GeZrO4 [P21/m] (-2% uniaxial strain along [010]) was studied in HSE06@PBE, where its computed lowest direct band-gap energy E_dir equals 5.685 eV.
As measured, Se2W (P63/mmc) has a smallest direct gap of 1.69 eV (as the energy of the A exciton, extrapolated to 0 K, by reflectance contrast spectroscopy, on a flake 20 nm thick). Within GW (G₀W₀@PBE), 2H-Se₂W [No. 194] is found to have a computed lowest direct band-gap energy E_dir of 1.994 eV.
Within GW (G₀W₀@PBE), AgBiF₄ [No. 166] is found to have a computed lowest direct band-gap energy E_dir of 4.765 eV.
Within DFT-PBE, Pb2ZrTiO6 [P4/mmm] (on the lattice of Ba2ZrTiO6) is found to have a computed lowest direct band-gap energy E_dir of 1.700 eV.
Hf₂S₁₀SnZr₂ [No. 164] (+1.5% (0001) biaxial strain) was studied in PBE0@PBE, where its computed lowest direct band-gap energy E_dir equals 3.168 eV.
HfO₇TiY₂ [No. 8] was studied in DFT-r2SCAN, where its computed lowest direct band-gap energy E_dir equals 4.834 eV.
GeSi3 [P-4m2] (+2.4% biaxial strain in the (100) plane) was studied in GW (G₀W₀@PBE) (remark: doubtful: the step to a band edge, which was taken from another method's bands, may not hold here), where its computed lowest direct band-gap energy E_dir equals 0.859 eV.
Within B3LYP, AlCuSe₄Si [No. 82] is found to have a computed lowest direct band-gap energy E_dir of 3.148 eV.
Within DFT (LDA), Y2InGaO6 [P-6m2] (+2% uniaxial strain along [11-20], other dimensions held) is found to have a computed lowest direct band-gap energy E_dir of 2.535 eV.
Within DFT-PBEsol, GaN₆Sc₄Y [No. 65] ((010)-plane biaxial strain: +1.6%, cell clamped out of plane) is found to have a computed lowest direct band-gap energy E_dir of 0.365 eV.
Ca3W2O9 [R-3c] was studied in DFT (LDA), where its computed lowest direct band-gap energy E_dir equals 3.243 eV.
corundum-type Mg₄O₉Ta₂ was studied in HSE06@PBE, where its computed lowest direct band-gap energy E_dir equals 6.166 eV.
ordered In₀.₅Al₀.₅As [No. 156] ([0001] axis strained uniaxially by +3.6%) was studied in HSE06@PBE, where its computed lowest direct band-gap energy E_dir equals 0.784 eV.
In experiments on MgSiN2 (Pna21), the smallest direct gap is 6.35 eV (film, optical transmittance). Within PBE+D3, MgSiN2 [R3m] is found to have a computed lowest direct band-gap energy E_dir of 1.558 eV.
When unstrained HfO2 (monoclinic, P21/c) is measured, the smallest direct gap is 5.61 eV (powder, 300 K, diffuse reflectance). Within DFT-r2SCAN, tetragonal HfO₂ ([100] axis strained uniaxially by +3%) is found to have a computed lowest direct band-gap energy E_dir of 5.212 eV.
Within HSE06@PBE, BAl2N3 [P3m1] (at 12 GPa) is found to have a computed lowest direct band-gap energy E_dir of 5.462 eV.